DFT results

At the MACE-MPA-0 (machine-learned potential) level, Sn4SSeTe2 in Pm, No. 6 (biaxial ε_∥ = +1.6%, (001) plane) (remark: doubtful: it relaxed to a cell whose proportions differ from the given one's by over 8%) shows an E_strain of 1.333 meV/atom and a mean in-plane stress σ_∥ (positive = tensile) of 0.424 GPa. According to DFT-PBEsol, Ga5PAs4 in R3m, No. 160 (biaxial ε_∥ = +1.5%, (0001) plane) has a cell volume per atom of 22.7 A^3/atom. At the WC level, a two-dimensional (2D) nanosheet of LaNbSe6 (lanthanum niobium selenide) shows a density of states N(E) averaged over approximately E_F ± 0.2 eV of 0.307 states/eV per atom. According to hybrid DFT (HSE06), TiO2 (titanium oxide) in P42/nmc, No. 137 has a calculated energy gap of 4.06 eV. Experiment gives TiO2 (phase not stated) a band gap of 3.0 eV (298 K). According to DFT (r2SCAN), W3MoGe2Si6 in C2/m, No. 12 (-3% biaxial strain in (100), no Poisson relaxation) has an average nearest-neighbour interatomic distance of 2.552 Å, a minimum distance from Si to its nearest neighbors of 2.535 Å and a maximum distance from Si to its first-shell neighbors of 2.639 Å. At the DFT-PBE level, Sc2YN3 (scandium yttrium nitride) in Immm, No. 71 shows a G_H of 136.1 GPa, a VRH Young's modulus of 326.4 GPa, a ν_H of 0.199, an aggregate compressional wave velocity V_P of 8.655 km/s, a S-wave velocity of the polycrystalline material of 5.303 km/s and a Debye characteristic temperature from elastic data of 748.4 K. At the EAM (force field) level, the Co-Ni-Cu compound CoNi2Cu2 in R3m, No. 160 shows a bulk modulus K of 147 GPa. According to PBE+U, TiPO4 in Cmcm, No. 63 (biaxial ε_∥ = -0.5%, (010) plane) (remark: doubtful) has a density of states N(E) averaged over approximately E_F ± 0.4 eV of 0.111 states/eV per atom. At the WC level, body-centered cubic Mo shows a cell volume per atom of 15.5 A^3/atom. Experiment gives it a volume of 15.58 Å³/atom (diffraction). At the MACE-MPA-0 (machine-learned potential) level, a two-dimensional (2D) nanosheet of MnBi2S4 (manganese bismuth sulfide) (-1% in-plane biaxial strain) shows an E_strain of 1.395 meV/atom and an average in-plane stress (tensile positive) of -1.183 N/m. At the HSE06@PBE level, Li2PbTa2O7 in I4/mmm shows a calculated energy gap of 3.87 eV. At the DFT (r2SCAN) level, ScP2S4I in P4/mmm, No. 123 shows a unit-cell edge length a of 4.430 Å, a c lattice constant of 9.996 Å, a theoretical density of 3.064 g/cm³ and an average nearest-neighbour interatomic distance of 2.422 Å. At the MACE-MPA-0 (machine-learned potential) level, Nb8Al2C3N3 in P-3m1, No. 164 (under uniaxial strain of +2.25% in the [0001] direction) shows a cell volume per atom of 13.0 A^3/atom. At the PBEsol+D3(BJ) level, InGaPSb in P3m1, No. 156 shows a calculated energy gap of 0.00 eV. At the PW91 level, BaSrHfSnO6 in F-43m, No. 216 (remark: doubtful: it includes the strain energy of another functional's geometry) shows an enthalpy of formation of -2.96 eV/atom. According to DFT-PBE, ZnSnO3 (zinc tin oxide) in Pnma, No. 62 has a cell volume per atom of 11.5 A^3/atom. According to LAK, tetragonal BaTiO3 (biaxial ε_∥ = +1.5%, (100) plane) has a hole conductivity effective mass (directional harmonic mean) of 1.276 m0, an E_strain of 3.087 meV/atom and a mean in-plane stress σ_∥ (positive = tensile) of 2.663 GPa. According to PBE+D3(BJ), AuI (gold iodide) in P42/ncm, No. 138 (biaxial ε_∥ = +3%, (001) plane) has a perpendicular strain ε_⊥ along the (001) normal of -3.171 %. At the DFT-PBE level, Ti2Ta2NbCo5 in P4/mmm (+1.5% biaxial strain in the (110) plane) (remark: doubtful) shows an E_strain of 2.822 meV/atom. At the TPSS level, ZrN (zirconium nitride) in Fm-3m, No. 225 (cell parameters taken from NbN) shows a density of states N(E) averaged over approximately E_F ± 0.2 eV of 0.292 states/eV per atom. According to DFT (r2SCAN), KSrMnO3 (potassium strontium manganese oxide) in Cmce, No. 64 has a net magnetization of 0.00 μB/atom. At the DFT (LDA) level, a two-dimensional (2D) nanosheet of Nb2Se3Te (remark: doubtful) shows an E_vac − E_F of 5.66 eV. At the DFT-PBE level, the Fe-Co compound Fe7Co in Cmmm, No. 65 shows a density of states N(E) averaged over approximately E_F ± 0.2 eV of 0.853 states/eV per atom, a near-E_F spin polarization of 17.99 % and a maximum spin magnetic moment on a single atom of 2.563 μB. At the MACE-MPA-0+D3(BJ) (machine-learned potential) level, ZnSn3O4 (zinc tin oxide) in P4mm, No. 99 shows a cell volume per atom of 17.2 A^3/atom. At the MACE-MPA-0 (machine-learned potential) level, Pb3HfTi2O9 (lead hafnium titanium oxide) in P4/mmm, No. 123 shows a frequency of the lowest Γ-point optical mode (negative values denote imaginary frequencies) of -201.5 cm-1. According to hybrid DFT (HSE06), cubic Cs3AlF6 (under uniaxial strain of +2% in the [111] direction) has a calculated energy gap of 8.70 eV. At the DFT-PBEsol level, Al4As3Sb in Pmm2, No. 25 (-2.4% biaxial strain in (100), no Poisson relaxation) shows a calculated direct band gap of 0.822 eV. According to DFT-PBE, CdZnTe2 (cadmium zinc telluride) in P-4m2, No. 115 has a unit-cell edge length a of 4.511 Å, a c lattice constant of 6.440 Å, a theoretical density of 5.487 g/cm³, an average nearest-neighbour interatomic distance of 2.736 Å, a minimum distance from Zn to its nearest neighbors of 2.699 Å and a maximum distance from Zn to its first-shell neighbors of 2.699 Å. According to MS2, MnAs in Pnma has a density of states N(E) averaged over approximately E_F ± 0.2 eV of 0.538 states/eV per atom, a near-E_F spin polarization of -28.89 % and a maximum spin magnetic moment on a single atom of 1.887 μB. In experiments on MnAs (NiAs type, P63/mmc), the ordered moment is 2.7 μB (powder, for Mn, 293 K, magnetic form factor extrapolated to zero scattering vector, neutron diffraction). According to RPBE, InGaSe2 in I222 has a conduction-band effective mass of 0.45 m0. According to DFT-PBE, the Fe-Co-Ni compound Fe3Co2Ni7 in Pmmm, No. 47 (biaxial ε_∥ = -1%, (001) plane) has a maximum distance from Fe to its first-shell neighbors of 2.528 Å and a perpendicular strain ε_⊥ along the (001) normal of 1.184 %. According to DFT-PBEsol, Cd2As3I in C2/c, No. 15 (biaxial ε_∥ = +3%, (001) plane) has a conduction-band effective mass of 0.28 m0.